Computed values

orthorhombic Sm3NbO4S3 (space group Pna21, #33) | r2SCAN meta-GGA | sulfur 3p occupation number per atom: 4.7 | VBM-referenced center of mass of the occupied S 3p partial DOS: -1.53 eV
orthorhombic ScNiRhIr intermetallic (space group Pmmm, #47) | r2SCAN meta-GGA | formation energy from the elements: -0.56 eV per atom
monoclinic NaH2PO4 (space group P21/c, #14) | r2SCAN meta-GGA | V/N: 10.4 Å³ per atom [experiment: volume 10.36 Å³/atom (30 K, diffraction)]
Cs(HF)(H2PO4) (space group Pbca) | r2SCAN shifted to the HSE06 gap | refractive index at 589 nm for light polarized along a: 1.50 | index of refraction for b-polarized light (589 nm): 1.50 | index of refraction for c-polarized light (589 nm): 1.49
monoclinic Ag3PS3 (space group C2/c, #15) | r2SCAN shifted to the HSE06 gap | long-wavelength index of refraction: 2.57 | ε∞: 6.62 | n(589 nm): 2.77 | Δn (long-wavelength limit): 0.034 | double refraction for 589 nm light: 0.058 | photon energy at which the direct absorption coefficient reaches 1 μm⁻¹: 2.86 eV
trigonal Ba6N3H2I (space group P-3m1, #164) | r2SCAN+rVV10 | energy separation between the two highest valence bands: 0.01 eV
cubic ZrW2 intermetallic (space group Fd-3m, #227) | r2SCAN meta-GGA | shear modulus of elasticity: 93.0 GPa | elastic modulus: 245 GPa | Poisson's ratio (μ): 0.32 | ρ_calc: 13.7 g/cm^3 | K: 222 GPa | Ranganathan–Ostoja-Starzewski anisotropy index: 0.07 [experiment: density 14.31 g/cm³ (Cu2Mg type)]
SrC2O2N2 (space group R3c) | r2SCAN meta-GGA | energy separation between the two highest valence bands: 0.00 eV
cubic ScCoNiSn intermetallic (space group F-43m, #216) | r2SCAN meta-GGA | μ0M: 0.38 T | spin polarization of the density of states at the Fermi level: 48 %
orthorhombic LaScNi2 intermetallic (space group Amm2, #38) | r2SCAN meta-GGA | nickel 3d occupation number per atom: 8.9 | mean energy of the filled nickel 3d states measured from the Fermi level: -1.88 eV
Ce3NCl3 (space group P21/m) | r2SCAN meta-GGA | V/N: 24.2 Å³ per atom
trigonal FrCu3S2 (francium copper sulfide) (space group P-3m1, #164) | r2SCAN+rVV10 | minimum copper–sulfur bond distance d_min: 2.16 Å | minimum francium–sulfur bond distance d_min: 3.57 Å